AgZrSe₂ [P-3m1, trigonal] by HSE06 hybrid DFT => calculated bandgap energy 0.00 eV
MoAl [P4/nmm] by DFT-LDA => electronic density of states near the Fermi level (within about 0.2 eV) 0.501 states/eV per atom, Fermi velocity averaged over the Fermi surface 4.488 10⁵ m/s
SnGeSiN₄ [Imma, orthorhombic] by DFT (PBEsol) => harmonic mean of the directional hole effective masses 0.616 m_e, isotropic shear modulus μ (Hill approximation) 161.8 GPa, modulus of elasticity (Hill average) 394.1 GPa, ν_VRH 0.218, empirical Vickers hardness estimate 24.43 GPa
ZrCo₂P₂ [P-3m1, trigonal], uniaxial strain ε = +1% along [11-20] by HSE06 hybrid DFT => calculated bandgap energy 0.00 eV
CaAgP [P6₃/mmc, hexagonal] by PBEsol+D3(BJ) => V/N 19.1 Å^3/atom; vs expt.: CaAgP (P-62m): volume 19.93 Å³/atom (diffraction)
ZnCdN4F4 [C2/m] by HSE06+D3(BJ) (remark: doubtful: the result may have an error that comes from the set-up or the analysis) => maximum zone-centre phonon frequency ω_max of the modelled cell 2478 cm^-1
Sc₂InN₃ [P-3m1, trigonal], at p = 2 GPa by evGW0@PBEsol => calculated bandgap energy 2.28 eV
Re₉CN₂ [P-62m, hexagonal] by RPA@r2SCAN => heat of formation -0.04 eV atom⁻¹
Rb₂Ca₂SbBi [P4mm, tetragonal] by DFT (PBEsol) => isotropic shear modulus μ (Hill approximation) 9.48 GPa, modulus of elasticity (Hill average) 24.26 GPa, elastic tensor component C11 37.11 GPa, elastic tensor component C12 4.76 GPa, elastic tensor component C13 13.07 GPa
Ca₃VO₄ [Cmmm, orthorhombic] by HISS (remark: not the ground state) => V/N 12.7 Å^3/atom
Ge₂Si [I4₁/amd, tetragonal] by DFT (PBEsol) => calculated bandgap energy 0.41 eV
Sc₂BiSe [R-3m, rhombohedral] by DFT (PBEsol) => frequency of the lowest Γ-point optical mode (negative values denote imaginary frequencies) 118.8 cm^-1
ZrSi [Fm-3m] by r2SCAN meta-GGA => density 5.025 g/cm3, average nearest-neighbor distance ⟨d_NN⟩ 2.701 angstrom, unit-cell parameter a 5.403 angstrom, shortest Zr–X distance (X any atom) 2.701 angstrom; vs expt.: ZrSi (phase not stated): density 5.56 g/cm³ (X-ray)
spinel CdIn2O4 [Fd-3m] by DFT (PBEsol) => maximum zone-centre phonon frequency ω_max of the modelled cell 581.2 cm^-1
LiSrAs [P-6m2, hexagonal], at the lattice parameters of LiBaAs by PBE0@PBE => calculated smallest valence-to-conduction band gap at the same k-point 2.010 eV
Ag2HgCl2Br2 [C2] by GFN1-xTB (tight binding) (remark: doubtful: it relaxed to a cell whose proportions differ from the given one's by over 8%) => shear sound speed (polycrystalline) 0.901 km/s, Debye temperature from elastic wave velocities 94.06 K
IrTaO4 [I41md] by DFT (PBEsol) (remark: without LO-TO splitting) => highest phonon wavenumber at q = 0 (without LO–TO splitting) 848 cm^-1
Ir2CuAgAl4 [C222] by DFT (PBEsol) => Debye temperature from elastic wave velocities 431.3 K
Rh₂Zr₃Cd [Fmmm, orthorhombic] by r2SCAN meta-GGA => calculated bandgap energy 0.00 eV
Li₂CdSnSeSTe₂ [Cm, monoclinic] by DFT (PBEsol) => Debye temperature from elastic wave velocities 179.2 K
RbLiCd₃O₄ [Cm, monoclinic] by r2SCAN meta-GGA => m_e* 0.26 m_e
ordered ZnGe₀.₅Si₀.₅Sb₁.₅As₀.₅ [P1, triclinic] by DFT (PBEsol) => V/N 26.0 Å^3/atom
MnTiF₆ [Fm-3m, cubic], +2% [111] uniaxial strain, lateral dimensions fixed by MACE-MPA-0 (machine-learned potential) => frequency of the lowest Γ-point optical mode (negative values denote imaginary frequencies) 41.14 cm^-1
NiPdSi₄ [P4/mmm, tetragonal] by PET-OMAD-S (machine-learned potential) => V/N 14.5 Å^3/atom
Hf₃Rh₆Zn₂Ga [Immm, orthorhombic] by r2SCAN+rVV10 => V/N 15.0 Å^3/atom
AlPO₄ [P2₁, monoclinic] by PET-OMat-S (machine-learned potential) => V/N 16.2 Å^3/atom; vs expt.: AlPO4 (P3221): volume 12.88 Å³/atom (298 K, diffraction)
HfTi₂Ru₃Fe₃Ge₃ [Imm2, orthorhombic] by r2SCAN+rVV10 => V/N 13.2 Å^3/atom
KRhO₂ [Fd-3m, cubic] by PBEsol+DMFT => largest long-lived d-shell local moment in the paramagnetic state 0.014 μB, highest instantaneous on-site magnetic moment of the d electrons 1.033 μB
RbLuS₂ [P6₃/mmc, hexagonal], at the lattice parameters of RbScS₂ by HSE06 hybrid DFT => frequency of the lowest Γ-point optical mode (negative values denote imaginary frequencies) 40.91 cm^-1
MgWRh2 [P4/mmm], +4.5% biaxial strain in the (100) plane by r2SCAN meta-GGA (remark: without LO-TO splitting) => highest phonon wavenumber at q = 0 (without LO–TO splitting) 227 cm^-1
PdFeOTe [P4/nmm] by HSE06 hybrid DFT (remark: doubtful: it relaxed to a cell whose proportions differ from the given one's by over 8%) => frequency of the lowest Γ-point optical mode (negative values denote imaginary frequencies) 37.03 cm^-1
ordered InAl₀.₅Ga₀.₅Se₃ [P1, triclinic] by r2SCAN meta-GGA => m_e* 0.19 m_e